Ti3TaC3 in Cmcm, +1.6% isotropic strain within the (010) plane by AM05 => mean density of states in a window of roughly ±0.4 eV centred on EF 0.387 states/eV per atom
Tl2YBiS4 in Cmmm, P2/m site ordering, fraction of unlike pairs = 62% by PBEsol => mean density of states in a window of roughly ±0.4 eV centred on EF 0.404 states/eV per atom, total energy minus that of the P2/m configuration in which 46% of pairs are unlike 267.9 meV/atom
TaRu3 in I4/mmm, in the unit cell of TaAl3 by TPSS => mean density of states in a window of roughly ±0.2 eV centred on EF 1.261 states/eV per atom, mean Fermi velocity ⟨vF⟩ 3.611 10⁵ m/s
2H-tungsten(IV) selenide, +2.25% shear, axes [11-20] and [1-100] by LDA => hole effective mass (harmonic mean over directions) 0.885 m0 [expt.: WSe2 (monolayer, P63/mmc): hole mass = 0.45 m_e (monolayer, temperature dependence of Shubnikov-de Haas oscillation amplitude)]
NbRuCu in I4mm by HSE06 => mean density of states in a window of roughly ±0.2 eV centred on EF 0.278 states/eV per atom, mean Fermi velocity ⟨vF⟩ 3.273 10⁵ m/s
Cd6ZnTe7 in R3m by r2SCAN => cell volume per atom 34.4 A^3/atom
VTi2Si2C5 in P3m1, in the unit cell of NbTi2Si2C5 by r2SCAN => K0 156 GPa
CdCoF5 in Immm, +2.4% shear, axes [010] and [001] by HSE06 => ⟨dNN⟩ 1.933 Å, shortest center-to-vertex distance in the Co coordination polyhedron 1.833 Å, longest Co bond length in the first coordination shell 1.960 Å
ordered SnHgS0.5Se0.5Te in R3m by BEEF-vdW (remark: doubtful: it includes the strain energy of another functional's geometry) => enthalpy of formation -0.11 eV per atom
Ni2GaSnAl in P21/m by PBEsol => computed band gap Eg 0.00 eV
TlMnBr3 in Pm-3m by r2SCAN => crystal density 5.605 g/cm3, ⟨dNN⟩ 2.863 Å, cell parameter a 5.288 Å, ⟨dNN⟩ (Br site, 2-fold coordination) 2.644 Å [expt.: TlMnBr3 (NH4CdCl3 type, Pnma): density = 5.73 g/cm³ (298 K, pycnometry)]
V4Cr in R-3m by MACE-MPA-0 (machine-learned potential) => cell volume per atom 12.9 A^3/atom
Ta3In2 in R-3m, at 2 gigapascals by WC => mean density of states in a window of roughly ±0.2 eV centred on EF 0.621 states/eV per atom
carbon disulphide in Cmce by r2SCAN+rVV10 => cell volume per atom 25.2 A^3/atom
InGa2Al3P6 in R3 by PBEsol => static dielectric constant 11.8
WCo2 in Fd-3m by RPA@PBEsol (remark: doubtful: it includes the strain energy of another functional's geometry) => enthalpy of formation 0.12 eV per atom
vanadium(II) selenide in P63/mmc, +2.4% isotropic strain within the (10-10) plane by LDA (remark: not the ground state) => mean density of states in a window of roughly ±0.2 eV centred on EF 1.165 states/eV per atom, mean Fermi velocity ⟨vF⟩ 2.056 10⁵ m/s, spin polarization around the Fermi energy 65.64 %, largest on-site spin moment 2.863 Bohr magnetons
NiGaSe2 in Pmm2 by PBEsol => mean density of states in a window of roughly ±0.4 eV centred on EF 0.605 states/eV per atom, total-energy difference E − E(ordered I-42d) -4.743 meV/atom
germanium(IV) sulfide in I-42d, ε_biax = +2% in the (100) plane, all other strains zero by GLLB-SC (remark: doubtful) => hole effective mass (harmonic mean over directions) 0.797 m0
ScBiO4 in Cmmm, at 2 GPa by BLYP => cell volume per atom 13.9 A^3/atom
HfFeRhIn in F-43m by RPA@r2SCAN => enthalpy of formation -0.47 eV per atom
cubic perovskite lanthanum orthoferrite by HISS (remark: doubtful) => computed band gap Eg 2.22 eV
ordered InP0.5As0.5 in P-6m2 by r2SCAN => mean density of states in a window of roughly ±0.4 eV centred on EF 0.335 states/eV per atom, total energy minus that of the P-3m1 configuration in which 12% of pairs are unlike 1.140 meV/atom
Cs2Ca2H2Cl3F in C2/m by PBEsol => computed band gap Eg 3.42 eV